Calculated properties

* triclinic Sc3In3Sb2Te4 (P-1): MGGAC density of states N(E) averaged over approximately E_F ± 0.4 eV 0.254 states/eV per atom
* rhombohedral Ti3Nb2Al2C3 (R-3m), neutral Nb monovacancy, 40 atoms/cell: DFT (LDA) density of states N(E) averaged over approximately E_F ± 0.4 eV 0.429 states/eV per atom
* Rh4Co4Hg4Al3Ga (P-43m): SOGGA density of states N(E) averaged over approximately E_F ± 0.4 eV 0.898 states/eV per atom, spin polarization near the Fermi level -19.11 %, maximum site-projected spin moment 0.254 Bohr magnetons
* orthorhombic NbCo3Ni3Al (Amm2), Ge substitutional on Al, on 1 of 4 sublattice sites: DFT-r2SCAN density of states N(E) averaged over approximately E_F ± 0.4 eV 0.707 states/eV per atom, spin polarization near the Fermi level -42.07 %, total spin moment per cell 15.37 Bohr magnetons, maximum site-projected spin moment 1.446 Bohr magnetons
* CuAl2O4 spinel, Na substitutional on Cu, on 1 of 4 sublattice sites: DFT-PBEsol density of states N(E) averaged over approximately E_F ± 0.4 eV 0.387 states/eV per atom, spin polarization near the Fermi level -67.47 %, total spin moment per cell 4 Bohr magnetons, maximum site-projected spin moment 0.765 Bohr magnetons
* Ta3AlC2 MAX phase, Hf substitutional on Ta (3-fold site), dopant: Hf, 4.17%: DFT-r2SCAN density of states N(E) averaged over approximately E_F ± 0.4 eV 0.223 states/eV per atom
* tetragonal Ta2Se (P4/nmm): DFT (LDA) density of states N(E) averaged over approximately E_F ± 0.4 eV 0.588 states/eV per atom
* ZrFe10Si2 (C2/m): DFT-r2SCAN density of states N(E) averaged over approximately E_F ± 0.4 eV 0.536 states/eV per atom, spin polarization near the Fermi level -18.02 %, maximum site-projected spin moment 2.846 Bohr magnetons
* L12 Ni3In, Ge substitutional on In, dopant: Ge, 25%: WC density of states N(E) averaged over approximately E_F ± 0.4 eV 1.084 states/eV per atom, spin polarization near the Fermi level -20.23 %, total spin moment per cell 2.055 Bohr magnetons, maximum site-projected spin moment 0.192 Bohr magnetons
* trigonal TaSi2 (P3_112), Ir substitutional on Si, on 1 of 18 sublattice sites: r²SCAN+SOC density of states N(E) averaged over approximately E_F ± 0.4 eV 0.334 states/eV per atom
* LaNiGa3 (I4mm), Ba substituting for La, 1 in 5: r²SCAN+SOC density of states N(E) averaged over approximately E_F ± 0.4 eV 0.489 states/eV per atom
* tetragonal Mn3N2 (P4/mmm): DFT-r2SCAN density of states N(E) averaged over approximately E_F ± 0.4 eV 0.317 states/eV per atom, maximum site-projected spin moment 3.517 Bohr magnetons; vs experiment: Mn3N2 (I4/mmm): ordered moment = 3.4 μB (for Mn, 11 K, neutron powder diffraction)
* MgTi4S8 (R-3m), N substituting for S (3-fold site), 1 in 32: DFT (LDA) density of states N(E) averaged over approximately E_F ± 0.4 eV 0.438 states/eV per atom
* A15 V3Pd (Pm-3n), Ti substitutional on vanadium, on 1 of 24 sublattice sites: r²SCAN+SOC density of states N(E) averaged over approximately E_F ± 0.4 eV 1.231 states/eV per atom
* CrB-type TaB, Cl substitutional on B, dopant: Cl, 12.5%: SCAN density of states N(E) averaged over approximately E_F ± 0.4 eV 0.306 states/eV per atom
* MoPt2Cu (P4/mmm), W substituting for Mo, 1 in 8: rVV10 density of states N(E) averaged over approximately E_F ± 0.4 eV 0.587 states/eV per atom
* YSc2InC (P4/mmm): vdW-DF2 density of states N(E) averaged over approximately E_F ± 0.4 eV 0.379 states/eV per atom, arithmetic mean of the Voigt and Reuss shear moduli 64.72 GPa, aggregate Young's modulus Y (VRH) 154.1 GPa, elastic stiffness coefficient c11 169.8 GPa, elastic stiffness coefficient c12 50.38 GPa, elastic stiffness coefficient c13 32.13 GPa
* monoclinic Co2Ni6SiGe3 (Pm): DFT-PBEsol density of states N(E) averaged over approximately E_F ± 0.4 eV 0.625 states/eV per atom
* ZrTi2VN4 (F222), neutral Zr vacancy, 32-atom cell: DFT-r2SCAN density of states N(E) averaged over approximately E_F ± 0.4 eV 0.314 states/eV per atom, total spin moment per cell 0.001 Bohr magnetons, maximum site-projected spin moment 1.663 Bohr magnetons
* trigonal TaW3Se7Te (P3m1), S substitutional on Te, on 1 of 4 sublattice sites: HSEsol density of states N(E) averaged over approximately E_F ± 0.4 eV 0.155 states/eV per atom
* cubic V3Mo (Fm-3m): DFT-r2SCAN density of states N(E) averaged over approximately E_F ± 0.4 eV 1.363 states/eV per atom
* tetragonal Mg2La2Sb2N (I4/mmm): r²SCAN+D3(BJ) density of states N(E) averaged over approximately E_F ± 0.4 eV 0.336 states/eV per atom
* Y4CNSe2 (P2/m), neutral N vacancy, 32-atom cell: r²SCAN+D3(BJ) density of states N(E) averaged over approximately E_F ± 0.4 eV 0.290 states/eV per atom
* monoclinic Sr3La3Si4 (C2), neutral Sr monovacancy (12-fold site), 30 atoms/cell: HISS density of states N(E) averaged over approximately E_F ± 0.4 eV 0.532 states/eV per atom
* Ru3Ge7 (Im-3m), neutral Ge vacancy (7-fold site), 40-atom cell: DFT-HSE06 density of states N(E) averaged over approximately E_F ± 0.4 eV 0.291 states/eV per atom
* tetragonal Pd9Au2Zn (P4/mmm): optB88-vdW density of states N(E) averaged over approximately E_F ± 0.4 eV 1.050 states/eV per atom
* cubic FeCo2Ga (Fm-3m), Cd substitutional on Ga, on 1 of 8 sublattice sites: DFT-PBEsol density of states N(E) averaged over approximately E_F ± 0.4 eV 0.495 states/eV per atom, spin polarization near the Fermi level -6.43 %, total spin moment per cell 39.44 Bohr magnetons, maximum site-projected spin moment 2.776 Bohr magnetons
* tetragonal La2Ni4GeSi3 (P-4m2), neutral Si monovacancy (4-fold site), 30 atoms/cell: DFT-r2SCAN density of states N(E) averaged over approximately E_F ± 0.4 eV 0.662 states/eV per atom
* hexagonal Ta4AuC3 (P6_3/mmc), B substitutional on C (site 2 of 2), dopant: B, 5.56%: r²SCAN+D3(BJ)-ATM+SOC density of states N(E) averaged over approximately E_F ± 0.4 eV 0.366 states/eV per atom
* C15 TiCo2 (Fd-3m), Ca substitutional on Ti, on 1 of 8 sublattice sites: DFT-r2SCAN density of states N(E) averaged over approximately E_F ± 0.4 eV 1.293 states/eV per atom
* orthorhombic MgLa2Pd3As4 (C222), Cu substitutional on Pd (4-fold site), on 1 of 9 sublattice sites: DFT-PBEsol density of states N(E) averaged over approximately E_F ± 0.4 eV 0.311 states/eV per atom
* trigonal Hf2SnSe4Te2 (P3m1), La substitutional on Hf (next to 6 Se), on 1 of 8 sublattice sites: rVV10 density of states N(E) averaged over approximately E_F ± 0.4 eV 0.301 states/eV per atom